formula & symmetry & theory & result & experiment \\
\hline
chalcopyrite BeGeP2 & - & HSE06 & Nv*K* (electrons, HSE06) 1.8; HSE06 electron effective mass along the lightest direction 0.36 mₑ; maximum eigenvalue of the electron effective mass tensor at the HSE06 level 0.67 mₑ; minimum vertical separation between the two lowest conduction bands near the CBM (HSE06) 0.00 eV; assured HSE06 conduction-band complexity factor 1.8; assured electron DOS mass mde calculated with the HSE06 hybrid functional 0.64 mₑ & - \\
Ca2CdSb2 & Pnma & HSE06+D3 & cell volume per atom 27.6 Å3/atom & volume = 29.25 Å³/atom (120 K, diffraction) \\